Calculated properties

DFT (PBEsol) gives Zn at the Ga position in AlGaInN$_3$ (space group P3m1) (substituted fraction x = 1/4) a lattice constant a of 3.253 Å, a lattice parameter c of 8.114 Å, an average bond length at the dopant site (4 nearest neighbors) of 2.036 Å and a change in cell volume per atom of 0.069 %. DFT (PBEsol) gives a (11-20) film of CdS (about 8 Å thick) a lattice constant a of 6.721 Å, a cell length b of 7.153 Å, a mean NN distance of 2.463 Å and a z$_{max}$ − z$_{min}$ of the atomic positions of 6.479 Å. DFT (PBE) predicts that Ta at the Ti position (site 1 of 2) in Ti$_3$SrBa$_2$O$_9$ (space group Pmm2) (Ta doping level: 8.33%) has a lattice constant a of 3.990 Å, a cell length b of 11.96 Å, a lattice parameter c of 4.083 Å, an average bond length at the dopant site (5 nearest neighbors) of 1.980 Å and a change in cell volume per atom of -0.005 %. DFT (PBE) predicts that ZnHgCdS$_3$ (space group P3m1) has a lattice constant a of 4.086 Å and a lattice parameter c of 10.08 Å. DFT-LDA gives Heusler Co$_2$MnSi a lattice constant a of 5.513 Å. When it is measured, a = 5.66 Å (polycrystal, 295 K, X-ray diffraction). PBE+D3(BJ) gives P substituting for Se (site 2 of 2) in Al4TeSe2S (space group P3m1) (1 in 8) a lattice constant a of 3.786 Å, a lattice parameter c of 15.86 Å, an average bond length at the dopant site (3 nearest neighbors) of 2.328 Å and a change in cell volume per atom of -1.911 %. DFT (PBEsol) gives TiZrHfN$_3$ (space group C2) a lattice constant a of 5.432 Å, a cell length b of 9.405 Å, a lattice parameter c of 3.134 Å, a density of 9.128 g/cc, a mean NN distance of 2.188 Å and an average distance between Ti and its 6 nearest neighbours of 2.198 Å. PBE+D3(BJ) predicts that ZnSnSe$_2$ (space group R3m) has a lattice constant a of 3.980 Å, a lattice parameter c of 23.48 Å, a density of 5.292 g/cc, a mean NN distance of 2.563 Å and a mean interlayer distance of 7.825 Å. DFT (PBEsol) gives Al$_3$Ni (space group C2/m) a lattice constant a of 8.827 Å, a cell length b of 2.798 Å, a lattice parameter c of 4.599 Å, a density of 4.173 g/cc, a mean NN distance of 2.566 Å and a β (conventional cell) of 101.9 °. Experiment gives Al3Ni (Pnma) a density of 4 g/cm³. DFT (PBEsol) gives MgGeN$_2$ (space group P3m1) a lattice constant a of 3.209 Å and a lattice parameter c of 5.369 Å. DFT (PBEsol) gives Tl$_3$ClBr$_2$ (space group P$\bar{6}$m2) a lattice constant a of 4.424 Å and a lattice parameter c of 11.98 Å. r2SCAN+D3(BJ) predicts that Zn substituting for In (site 4 of 8) in In8TeSSe6 (space group Cm) (6.25% Zn) has a lattice constant a of 33.94 Å, a cell length b of 4.048 Å, a lattice parameter c of 7.002 Å, an average bond length at the dopant site (4 nearest neighbors) of 2.515 Å and a change in cell volume per atom of -1.973 %.